Mg5La4Y (1 1 0) surface (space group #123), 11.0 Å film
functional: BLYP
remark: doubtful: it includes the strain energy of another functional's geometry
surface formation energy: 0.7 J/m²

Bi2Sb4O8BrCl (space group #139)
functional: SevenNet-0 (machine-learned potential)
atomic volume: 17 Å^3/atom

MoRuRhCo (space group #6), neutral Mo vacancy (site 2 of 2), 32-atom cell, from the pure elements
functional: vdW-DF2
remark: doubtful: it includes the strain energy of another functional's geometry
ΔEf: 1.5 eV

K3RbLi4Te4 (space group #107)
functional: r2SCAN
B0: 20 GPa

NbW3Se6Te2 (space group #156), Bi dopant on a Te site (site 1 of 2), 1 in 6
functional: r2SCAN
remark: doubtful: it includes the strain energy of another functional's geometry
energy of substitution: 1.7 eV

Cs2AgBiCl6 (space group #87)
functional: PBEsol
ΔEf: -1.4 eV atom⁻¹

V2CdBr6 (space group C2/m)
functional: HSE06+D3
remark: not the ground state
average interlayer spacing: 6.367 Å

FeZn2 (space group Cmcm), (110) surface, 10.2 Å film
functional: r2SCAN
magnetic moment per atom: 0.9 μB/atom

Pt2Au3 (10-11) surface (space group #166), 9.8 Å film
functional: PBEsol
DOS within ~0.2 eV of EF: 0.687 states/eV per atom

TiSn4S5Se5, free-standing 2D crystal
functional: LDA
ionization potential (IP): 6.0 eV

Mg3Rh2Cu (1 1 0) surface (space group #123), 8.9 Å film
functional: PBEsol
work function: 4.2 eV

Co3Ni5Ge8 (space group Pm), In substituting for Ge (site 2 of 8), 1 in 16
functional: PBEsol
energy of substitution: 1.1 eV

Pd12Ag3Cu (space group #123), neutral Ag-on-Pd antisite defect (site 5 of 5), 32-atom cell
functional: r2SCAN
mean outward displacement of first-shell atoms from the defect site: 0.011 Å
largest displacement magnitude among host-lattice atoms: 0.026 Å

Y3Pt2AuZn3 (space group #189)
functional: MACE-MPA-0 (machine-learned potential)
atomic volume: 20 Å^3/atom

Ba2SiSeS4 (space group #8)
functional: PBEsol
atomic volume: 27 Å^3/atom

Ga5P2Sb3 (space group Imm2)
functional: HSEsol
calculated bandgap: 0.7 eV
observed: GaP0.40Sb0.60 (alloy, zinc blende, F-43m): band gap = 1.04 eV (film, 300 K, spectroscopic ellipsometry)